First-principles data

1. wurtzite GaN with 25% Ca and 25% Si on the cation sublattice, zero external stress, random alloy modelled by one Ga24Ca12Si12N48 SQS: r2SCAN+rVV10 (remark: not checked against measurements) lattice constant a 3.279 Å, lattice constant c 5.173 Å
2. column-ordered In-substituted AlN (25% of cations, whole columns along c) in the layered hexagonal structure with the buckling fixed at zero, Al36In12N48 supercell, zero stress: DFT-r2SCAN (remark: not checked against measurements) lattice constant a 3.392 Å, lattice constant c 4.438 Å
3. wurtzite Ga0.75Sc0.25N with 8.33% Lu on the cation sublattice, zero external stress, random alloy modelled by one Ga32Sc12Lu4N48 SQS: DFT-r2SCAN (remark: not checked against measurements) lattice constant a 3.322 Å, lattice constant c 5.213 Å
4. wurtzite AlN with compensating vacancies on 4.17% of the cation sites and compensating vacancies on 4.17% of the N sites, stress-free, Al46N46 cell: DFT-PBEsol lattice constant a 3.134 Å, lattice constant c 4.990 Å
5. anatase TiO2 co-doped with 2 Sc and 1 Mo on Ti sites per 8 formula units, lowest-energy configuration found, zero stress, space group Cm, ideal anatase axes with a ≤ b: DFT-PBEsol (remark: not checked against measurements) lattice constant a 3.809 Å, lattice constant b 3.817 Å, lattice constant c 9.830 Å, volume per formula unit 35.73 Å³, largest deviation of a cell angle from 90° 0.1 degrees
6. B3-type AlN with In at 8.33% cation-site occupancy, zero external stress, random alloy modelled by one Al44In4N48 SQS: DFT-PBEsol (remark: not checked against measurements) lattice constant a 4.425 Å
7. alpha-ZrSb2, axis convention c < a < b: DFT-r2SCAN lattice constant a 10.055 Å, lattice constant b 15.057 Å, lattice constant c 3.927 Å [experiment: a = 9.967, b = 14.968, c = 3.881 Å (diffraction, on the paper's own axes)]
8. rutile-phase TiO2, epitaxial (111) film, 50% of the misfit to RhO2 accommodated elastically, space group C2/m, undistorted rutile axes with a ≤ b: DFT (LDA) (remark: not checked against measurements; its symmetry isn't settled) lattice constant a 4.520 Å, lattice constant b 4.520 Å, lattice constant c 2.935 Å, volume per formula unit 29.98 Å³, largest deviation of a cell angle from 90° 0.8 degrees
9. wurtzite ZnO with In on 4.17% of the cation sites and compensating vacancies on 2.08% of the cation sites, stress-free, one quasi-random Zn45In2O48 cell: DFT-HSE06 (remark: not checked against measurements) lattice constant a 3.268 Å, lattice constant c 5.219 Å
10. IrNb [Pmma]: DFT-r2SCAN (remark: the lattice has imaginary phonons at 295 K in one or more functionals) lattice constant a 13.7523 Å, lattice constant b 2.8576 Å, lattice constant c 4.8453 Å
11. Sc-substituted AlN in the layered hexagonal phase, kept flat, with Sc at 16.7% cation-site occupancy, film constrained in plane to the (0001) net of the wurtzite phase, equibiaxial strain -2%, alloy modeled by one Al40Sc8N48 SQS: r2SCAN+rVV10 (remark: not checked against measurements) lattice constant a 3.116 Å, lattice constant c 4.554 Å
12. zinc blende Zn0.67Mg0.33O with uncompensated vacancies on 6.25% of the O sites, zero external stress, random alloy modelled by one Zn32Mg16O45 SQS: DFT (LDA) (remark: not checked against measurements) lattice constant a 4.453 Å